Computed values

At the DFT (r2SCAN) level, tetragonal NaPaPd₆ (211) (#123) shows a workfunction of 3.69 eV. According to hybrid DFT (HSE06), tetragonal CaSb₂O₄ (#135) has a theoretical bandgap of 3.60 eV. According to r2SCAN+rVV10, Mg3P2 (Ia-3) has a ρ of 2.08 g/cc and a cohesive energy per atom of 3.32 eV atom⁻¹. When it is measured, the density is 2.055 g/cm³. At the r2SCAN+rVV10 level, trigonal Na₃ScCl₆ (#163) (spin polarization neglected) shows a ρ of 2.24 g/cc and a cohesive energy per atom of 3.83 eV atom⁻¹. At the DFT (r2SCAN) level, Ca2HfO4 (Pbam) shows a V/N of 13.1 Å3/atom. According to DFT (r2SCAN), hexagonal MgTi₃₆Si₁₇N₁₈ (#187) has a ρ of 4.64 g/cc, a cohesive energy per atom of 5.96 eV atom⁻¹ and a N(EF) of 0.335 per eV per atom. According to DFT (r2SCAN), orthorhombic Hf₅Pt₂In₄ (#62) has a ρ of 12.88 g/cc, an E_compound − E_competing phases of -7 meV per atom, a cohesive energy per atom of 5.41 eV atom⁻¹ and a N(EF) of 0.41 per eV per atom. According to DFT (r2SCAN), tetragonal TaMo₄Si (101) (#131) has an E_surf of 2.62 J/m2. At the r2SCAN+U level, beta-NaVO₃ (#62) shows a theoretical bandgap of 2.98 eV. In experiments on NaVO3 (C2/c), the band gap is 3.1 eV (powder, 295 K, diffuse reflectance). According to r2SCAN+DMFT at 600 K, tetragonal Pt₁₅MoS₁₆ (#82) (double counting: following, kelvin: 600) has a magnetic-ion PDOS normalized to the total DOS at the poorer DMFT gap edge (0 when the gap is absent or determined by a wide band) of 0.00 %. At the DFT (r2SCAN) level, tetragonal TiVCo₂SnBi (210) (#115) (spin polarization neglected) shows an E_surf of 1.95 J/m2. At the hybrid DFT (HSE06) level, rhombohedral Mg₃Ga₃N₅ (#166) shows an E_f of -0.57 eV atom⁻¹. At the r2SCAN+rVV10 level, triclinic AuAlF₈ (001) (#2) (against: GaN) shows a semi-local DFT ionization potential (IP) of 10.09 eV and an electron affinity Eea calculated with a semilocal XC functional of 8.15 eV. According to r2SCAN+rVV10, the (331) surface of Ce2Ac2O7 (Fd-3m) has an E_surf of 1.16 J/m2. According to DFT (r2SCAN), monoclinic TiVMoN₃ (102̄) (#11) has a workfunction of 3.55 eV. According to r2SCAN+rVV10, hexagonal La₃ZnGaS₇ (#173) has a compression modulus of 63 GPa. According to DFT (r2SCAN), cubic Sr₆NbO₈ (#225) has a V/N of 17.2 Å3/atom. At the DFT (r2SCAN) level, monoclinic Pb₃Mg₂Nb₄O₁₈ (#4) shows a magnetic moment of 0.00 μB per atom. According to r2SCAN+rVV10, the (0001) surface of Ba2PdI2 (P-3m1) has an E_surf of 0.08 J/m2. According to DFT (r2SCAN), monoclinic CaLaInSnO₆ (#7) has a theoretical bandgap of 3.41 eV. According to hybrid DFT (HSE06), Y2Si2O7 (P41212) has an E_f of -3.36 eV atom⁻¹. At the r2SCAN+rVV10 level, monoclinic Ba₂CaB₂N₄ (101) (#14) shows an E_surf of 0.95 J/m2. At the RPBE level, hexagonal TaS (#187) (compare: mixture) shows a V0 (RPBE) of 15.74 Å3/atom and a RPBE formation energy of -0.557 eV atom⁻¹. At the r2SCAN+D4 level, rhombohedral AlGeS (#166) shows an E_f of -0.66 eV atom⁻¹. According to r2SCAN+U+rVV10, the (0001) surface of CsCu3O2 (R-3m) has an E_surf of 0.24 J/m2. At the DFT (r2SCAN) level, the (110) surface of CsSr2LaMg8Al8N16 (I4/m) (remark: may be polar) shows an E_surf of 1.58 J/m2. At the DFT (r2SCAN) level, hexagonal ZrAuGa (#186) shows an E_f of -0.69 eV atom⁻¹. According to r2SCAN+U, orthorhombic CoTiTaO₆ (#35) has a compression modulus of 247 GPa. According to DFT (r2SCAN), tetragonal CsAg₂Se₂ (#139) (slab: large) (remark: −0.96 eV on another face) has a COOH adsorption energy (r2SCAN) of -1.30 eV. According to r2SCAN+rVV10, cubic CsYAl₄CTe₆ (#216) has a theoretical minimum direct band gap of 0.42 eV. At the DFT (r2SCAN) level, CuBeAl2GeAs3S2 (C222) shows a magnetic moment of 0.00 μB per atom. According to hybrid DFT (HSE06), B2AsP (P-4m2) has a theoretical minimum direct band gap of 1.71 eV.